r2SCAN predicts that Mg3Ni2O6 [C2] has a largest altermagnetic splitting of 0.33 eV, a mean altermagnetic splitting of 0.070 eV and a lead of the best altermagnetic order over the best other of 2.3 meV per magnetic atom.
r2SCAN predicts that WTl2NaF6 [Fm-3m] has a volume of 16 Å³/atom.
r2SCAN predicts that AgMgCaSr [F-43m] has a density of 3.54 g/cm³, an energy above competing phases of 117 meV/atom, a cohesive energy of 2.20 eV/atom and a states at Fermi level of 0.88 per eV per atom.
r2SCAN gives Tl2Mo6Te3S3 [P-6] a magnetic moment of 0.0 μB/atom.
r2SCAN+U gives MnK2Cl6 [Fm-3m] a largest atomic moment of 3.16 μB, a magnetisation of 0.00 T and a lead of parallel spins over the best other order of -4 meV per magnetic atom.
r2SCAN+rVV10, from the elastic constants gives Tl2HgGeTe4 [I-42m] a longitudinal sound speed of a polycrystal of 2.39 km/s, a shear sound speed of a polycrystal of 1.28 km/s and a Debye temperature from the elastic constants of 134 K.
r2SCAN+U gives CsCuFeF6 [C2/m] a formation energy of -2.5 eV/atom.
TASK gives NiCs2As2 [Cmcm] a calculated excess of the least direct gap over the band gap in TASK of 0.15 eV.
Measurements on Li2CO3 (C2/c) find an optical gap of 7.5 eV (roughly, between 7.1 and 7.6 eV by the onset's assumed shape, at 295 K, by reflection electron energy loss spectroscopy). Measurements on Li2CO3 (monoclinic, C2/c) find a density of 2.11 g/cm³. HSE06 predicts that Li2CO3 [Cm] has a calculated least direct gap of 7.27 eV and a density of 2.17 g/cm³.
r2SCAN gives Nd2Ge2O7 [C2/m] a formation energy of -2.7 eV/atom.
r2SCAN gives PdFeLi2O4 [P2/m] a largest atomic moment of 3.92 μB, a magnetisation of 0.00 T and a lead of parallel spins over the best other order of -4.1 meV per magnetic atom.
r2SCAN+rVV10 gives Y2SrTe4 [P2/m] a formation energy of -1.8 eV/atom.
Experimentally, CrF2 (P21/c) has an ordered moment of 3.96 μB (for Cr, 4.2 K). HSE06 gives CrF2 [P21/c] a largest atomic moment of 3.13 μB, a magnetisation of 0.00 T and a lead of parallel spins over the best other order of -4 meV per magnetic atom.
HSE06 predicts that TaNaN2 [R-3m] has a calculated least direct gap of 2.93 eV.
r2SCAN predicts that CdGd3C [Pm-3m] has a volume of 25 Å³/atom.
r2SCAN+U+rVV10 predicts that MoFeI5 [C2/m] has a magnetic moment of 0.0 μB/atom.
r2SCAN+U predicts that TaFePb2O6 [P4/mmm] has a calculated band gap of 2.1 eV.
r2SCAN+rVV10, from the elastic constants predicts that BeBaSi2Te6 [P1] has a longitudinal sound speed of a polycrystal of 2.99 km/s, a shear sound speed of a polycrystal of 1.64 km/s and a Debye temperature from the elastic constants of 169 K.
In the lab, PbS (Fm-3m) shows a density of 7.61 g/cm³ (298 K) and a cohesive energy of 574.2 kJ/mol (standard enthalpy of atomisation at 298 K). PBE gives PbS [I41/a] a density of 4.30 g/cm³, an energy above competing phases of 132 meV/atom and a cohesive energy of 3.42 eV/atom.
HSE06 gives PCl6I [P-421m] a calculated least direct gap of 3.34 eV.
PBE predicts that Ti8N [P-3m1] has a density of 4.64 g/cm³, an energy above competing phases of 32 meV/atom, a cohesive energy of 5.69 eV/atom and a states at Fermi level of 1.03 per eV per atom.
HSE06 predicts that AuKH3 [I4/mmm] has a calculated least direct gap of 2.48 eV.
r2SCAN predicts that GaNi2Y2 [Immm] has a density of 6.60 g/cm³, an energy above competing phases of -10 meV/atom, a cohesive energy of 4.63 eV/atom and a states at Fermi level of 0.57 per eV per atom.
PBE predicts that ZrPbS3 [Pnma] has a magnetic moment of 0.0 μB/atom.